Mg3TeSe2 (Imm2) | HSE06 | theoretical energy gap 2.95 eV
rhombohedral RhCu9Al8 (No. 166), neutral copper vacancy, Cu-rich growth conditions | r²SCAN | ΔEf 0.43 eV
monoclinic CsPa3O2N4 (No. 11) | r²SCAN+rVV10 | volume 15.9 Å^3/atom
tetragonal BiMgSbO6 (110) surface (No. 113) | r²SCAN+rVV10 | semilocal electron affinity χ = E_vac − EC 7.29 eV | ionization energy (IE) calculated with a semilocal XC functional 7.92 eV
NiTa3S6 (P6322) | r²SCAN | net magnetization 0.00 Bohr magnetons per atom
cubic Na4IrPt6Ga6 (411) surface (No. 229) | r²SCAN | surface energy γ 1.03 J m-2
tetragonal K2ZnTe2 (No. 132) | r²SCAN+rVV10 | net magnetization 0.00 Bohr magnetons per atom
CuMoO4 (Imma) | r²SCAN+U+rVV10 | volume 12.8 Å^3/atom [experiment: CuMoO4 (P-1): volume = 12.68 Å³/atom (diffraction)]
trigonal Zn2Al (No. 164) | r²SCAN+rVV10 | formation energy from the elements 0.03 eV/atom
tetragonal TmCoGa5 (No. 123) | r²SCAN (remark: 4f moments left out) | net magnetization 0.00 Bohr magnetons per atom
rhombohedral Ag8BeAl7O16 (01-12) surface (No. 166), slab: large | BEEF-vdW, on RPBE's structures | ΔE_ads of O* (DFT, BEEF-vdW) 2.44 eV | ΔE_OOH* (BEEF-vdW) 4.20 eV | oxygen adsorption energy minus OOH adsorption energy calculated with the BEEF-vdW functional -1.76 eV
tetragonal RbYThTiO6 (No. 129) | r²SCAN+rVV10 | bulk modulus B 120 GPa
Pd3Cu3Zn2Al4 (P-3m1), (11-20) surface | r²SCAN | WF 4.80 eV
hexagonal Al5O8 (No. 186) | r²SCAN | theoretical energy gap 0.00 eV
ZnMn2O3 (C2/m) | r²SCAN | D_calc 5.92 g/cc | formation energy with respect to competing phases 72 meV per atom | cohesive energy per atom 4.49 eV/atom
cubic NaBaScMoO6 (No. 216) | r²SCAN | theoretical direct gap Eg^dir 2.06 eV
hexagonal Ta2CuAl3 (No. 194) | r²SCAN | volume 14.9 Å^3/atom
TbY2Au2As4 (C2/m), neutral Tb vacancy, Tb-rich | r²SCAN | ΔEf 6.19 eV
hexagonal YMnBi2 (No. 194) | r²SCAN | D_calc 8.38 g/cc | formation energy with respect to competing phases 69 meV per atom | cohesive energy per atom 3.50 eV/atom | electronic DOS g(EF) 0.15 per eV per atom
hexagonal WOs3Ir3 (No. 176) | r²SCAN | shear elastic modulus 238 GPa | elastic modulus 596 GPa
tetragonal Ni2Pt7 (No. 139) | r²SCAN | shear elastic modulus 88 GPa | elastic modulus 237 GPa
rhombohedral BaBeO2 (No. 167) | HSEsol | theoretical energy gap 5.15 eV
LaAc3O4Te2 (C2/m) | HSE06 | theoretical direct gap Eg^dir 2.92 eV | theoretical energy gap including spin-orbit interaction 2.64 eV | D_calc 7.89 g/cc | formation energy with respect to competing phases 3 meV per atom
monoclinic Na2SnSe2S (No. 12) | HSE06 | theoretical energy gap 1.72 eV